Simulation summary

MgAg2GeSe4 [No. 5]
functional: BEEF-vdW
remark: doubtful: it includes the strain energy of another functional's geometry
energy relative to the I-42m ordering: -20.34 meV per atom

HfTa3CN2 [No. 44]
functional: r²SCAN
ΔEf: -1.10 eV/atom

PSeF3 [Pmn21], at 8 GPa
functional: AK13
calculated band gap: 4.89 eV

Ba3Ca2Nb4O15 [No. 156]
functional: SevenNet-0+D3(BJ) (machine-learned potential)
ΔEf: -2.90 eV/atom

Ni8N [No. 136]
functional: GGA-PBEsol
wavenumber of the lowest-lying optical phonon at the Brillouin zone centre (negative if imaginary): -53.57 cm-1

MnPtCu2 [No. 123]
functional: HISS
electronic density of states near the Fermi level (within about 0.2 eV): 0.153 states/eV per atom
spin polarization around the Fermi energy: -1.98 %
maximum local spin moment: 4.426 μB

RuIn2 [P4/mmm]
functional: SCAN+rVV10
atomic volume: 20.7 Å³/atom

strontium metaniobate [No. 60]
functional: MACE-MPA-0 (machine-learned potential)
remark: without LO-TO splitting
highest phonon wavenumber at q = 0 (without LO–TO splitting): 863 cm-1

scandium phosphide [No. 194], started as wurtzite
functional: AM05
electronic density of states near the Fermi level (within about 0.2 eV): 0.073 states/eV per atom
total energy with respect to the NiAs structure type: 143.4 meV per atom

thallium monotelluride [No. 140], on the lattice of TlSe
functional: r²SCAN
⟨dNN⟩: 3.017 Å
average distance from the Te site to its 2 nearest neighbors: 2.877 Å

Ni2Cu [No. 71]
functional: GGA-PBEsol
electronic density of states near the Fermi level (within about 0.2 eV): 1.549 states/eV per atom
Fermi velocity averaged over the Fermi surface: 1.997 10⁵ m/s
spin polarization around the Fermi energy: -72.98 %
maximum local spin moment: 0.459 μB

MgHg4SSe4 [R3m]
functional: r²SCAN
mass per unit volume: 6.906 g/cm³
⟨dNN⟩: 2.615 Å
unit-cell parameter a: 4.313 Å
cell length c: 52.60 Å
average distance from the Hg site to its 4 nearest neighbors: 2.651 Å

Zr4AgIn3 [No. 123]
functional: r²SCAN
atomic volume: 21.4 Å³/atom

V2Nb2S5Se3 [No. 6]
functional: HSE06+D3(BJ)
maximum local spin moment: 1.678 μB

CeSc2In3 [No. 123], on the lattice of CeY2In3
functional: LDA
total magnetic moment per atom: 0.12 μB per atom

Ni5GaP [P4/mmm]
functional: HSE12
atomic volume: 11.1 Å³/atom

TaRuCoAl [No. 47]
functional: AM05
total magnetic moment per atom: 0.14 μB per atom

Co2Fe5Ni5 [No. 12]
functional: SevenNet-0 (machine-learned potential)
wavenumber of the lowest-lying optical phonon at the Brillouin zone centre (negative if imaginary): 119.8 cm-1

ScHfP2 [P4/mmm]
functional: GGA-PBEsol
ΔEf: -1.46 eV/atom

TaNbNi2Si2 [No. 31], at 8 GPa
functional: r²SCAN
longest Si–neighbour distance in the first coordination sphere: 2.626 Å
ΔV/V: -3.202 %

Rh2O3(II)-type iron(III) oxide [No. 60], -1.5% biaxial strain in the (100) plane
functional: GGA-PBEsol
remark: doubtful
atomic volume: 8.0 Å³/atom
expt.: unstrained Fe2O3 (R-3c): volume = 10.06 Å³/atom (diffraction)

TiNi5 [No. 194]
functional: TM
remark: doubtful: it includes the strain energy of another functional's geometry
ΔEf: -0.16 eV/atom

Ta2TiSiC4 [No. 156], P3m1 order with 30% unlike pairs
functional: GGA-PBEsol
electronic density of states near the Fermi level (within about 0.4 eV): 0.361 states/eV per atom
energy difference ΔE with respect to the P3m1 arrangement having 40% dissimilar-atom pairs: -8.707 meV per atom

SiSb4Se7 [No. 164]
functional: r2SCAN+rVV10
atomic volume: 25.9 Å³/atom